r²SCAN with spin-orbit coupling predicts that BiCl₃ (P3̄) has a bandgap computed using r2SCAN with SOC of 3.07 eV.
r²SCAN+rVV10 predicts that NbOCl₂ (C2) has a volume of 20.1 Å^3/atom.
VASP (PBE) gives the C dopant in Al₄Ga₃₂N₃₆ a defect energy level relative to the valence band maximum of 0.4737 eV, an activation energy for hole capture of 0.104 eV, a T_peak (DLTS) of 208 K and an emitted photon energy hν of 2.86 eV.
PBE predicts that AuTaS₂ (P6̄m2) has a formation energy per atom of -0.78 eV atom⁻¹.
HSE06 predicts that LuBi(PO₄)₂ (I4̄m2) has a theoretical band gap Eg of 6.25 eV.
r²SCAN+rVV10 gives B1 AlN a volume of 8.2 Å^3/atom. In experiments on AlN (P63mc), the volume is 10.43 Å³/atom (diffraction).
r2SCAN gives WReB₄ (P6̄m2) a volume of 9.3 Å^3/atom.
r²SCAN+rVV10 predicts that NiAs-type ScTe has a net spin moment of 0.00 μ_B/atom.
VASP (PBE) gives Ge on GaAs at −0.5% strain, anion first (remark: positive if it keeps its carrier in the second material) a valence band offset (VBO) of -0.244 eV and a conduction band discontinuity of -0.229 eV.
PBE predicts that the H–Si–CH₂–Si–Br surface dimer has a strain and steric energy of 0.35 eV per dimer and an ionization energy EI of 4.96 eV.
PBE surface energies in the Wulff construction gives PtAl₂ (C₁) with the Al-richness parameter set to 0.75 a fraction of the surface made up of the dominant crystal faces of 60.5 %.
PBE gives WC-type ZrTe a formation energy per atom of -0.91 eV atom⁻¹.
r²SCAN+rVV10 predicts that PbVO₃Cl (P2₁/c) has a calculated density of 6.13 g cm⁻³, an E_compound − E_competing phases of 41 meV atom⁻¹ and an E_coh of 5.08 eV atom⁻¹.
Our DFT code (LDA) predicts that HfN on nitride planes Al·Al·Al·Al·Al·In·Al on GaN at +0% strain, In in channel plane 5 (remark: planes in order from the GaN) has a sheet carrier density ns of 9.87 10¹²/cm², a minimum buckling height of the nitride planes of 0.55 angstrom, a 2DEG depth of 9.71 angstrom and a subband energy separation of 0.850 eV.
r2SCAN gives the (110) surface of LiPN2 (I-42d) a VBM depth below vacuum of 6.32 eV.
Our DFT code (PBE) predicts that Pd3Ag/Ir(111) at +2% strain, 180 °C has a lowest energy of exchange with the subsurface layer of 1.11 eV, an energy of adsorption of CO on the surface of -1.52 eV, a ν(M–CO) of atop CO of 437 cm-1 and a C–O stretching wavenumber of CO adsorbed at a top site of 2049 cm-1.
r²SCAN+rVV10 gives PbO₂ (P3̄m1) a formation energy per atom of -0.87 eV atom⁻¹. Experiment gives PbO2 (tetragonal, P42/mnm) a formation enthalpy of -0.9584 eV/atom (298 K).
r2SCAN predicts that Zn₂AlAsO₆ (R3) has a calculated density of 5.66 g cm⁻³, an E_compound − E_competing phases of 37 meV atom⁻¹ and an E_coh of 4.62 eV atom⁻¹.
VASP (PBEsol with hybrid band edges) gives a crystal of silicon grown at 1200 °C with gallium impurities at a density of 10^19.23 cm⁻³ a log10 p (cm^-3) of 19.23, an acceptor transition level relative to the VBM of 0.0431 eV, a log₁₀(solubility/cm⁻³) of 20.04 and a supersaturation expressed as a chemical potential difference of -0.400 eV.
r²SCAN+rVV10 predicts that TlSnBr₃ (Cmcm) has a net spin moment of 0.00 μ_B/atom.
r²SCAN+rVV10 gives Pd₃ThSe₄ (P4₂/mmc) a formation energy per atom of -0.94 eV atom⁻¹.
r2SCAN predicts that La₃Mg₃Ni₂Ag (P6̄2m) has a theoretical band gap Eg of 0.00 eV.
r2SCAN predicts that CsAlO2 (Fd-3m) has a net spin moment of 0.00 μ_B/atom.
HSE06+D3 gives Al3AsSe3 (Cm) a net spin moment of 0.00 μ_B/atom.
r2SCAN predicts that HoPt₂Si₂ (P4/nmm) has a calculated density of 11.95 g cm⁻³, an E_compound − E_competing phases of -57 meV atom⁻¹ and a Fermi-level density of states of 0.44 per eV per atom.
PySCF (B3LYP, small basis) predicts that HF in the presence of O=C(O)C(F)F at 10000 Pa and 260 °C (remark: the pressure is the additive's, beside 1,000 Pa of HF) has a branching fraction of the additive-assisted channel in nitride etching of 0.65, a transition state energy on oxide with the additive of 0.08 eV, a log10 of the nitride removal rate by etching (nm/min) of -1.63 and a log₁₀ of the selectivity S for nitride of 2.18.
an optimally tuned hybrid with spin-orbit coupling predicts that Cs₂Li₃InO₄ (Ibam) has a theoretical band gap Eg of 5.38 eV.
r2SCAN predicts that the (311) surface of Ni2TaAl (Fm-3m) (no spin) has a surface energy σ of 2.63 J m⁻².
r2SCAN gives LaThNi₄ (Cmmm) a net spin moment of 0.00 μ_B/atom.
r2SCAN gives Si: the Si(001) surface with 1 As, 1 P, 1 Si and 2 H added, structure ffdbc8 a total energy change from the initial state of -1.11 eV.
r2SCAN predicts that ThS (Fm-3m) has a calculated density of 9.36 g cm⁻³, an E_compound − E_competing phases of -126 meV atom⁻¹, an E_coh of 6.49 eV atom⁻¹ and a Fermi-level density of states of 0.63 per eV per atom. Experimentally, ThS (Fm-3m) has a density of 9.56 g/cm³ (cubic) and a cohesive energy of 6.55 eV per atom (heat of atomization).
HSE06 gives Y2TeS2 (Immm) a theoretical band gap Eg of 2.62 eV.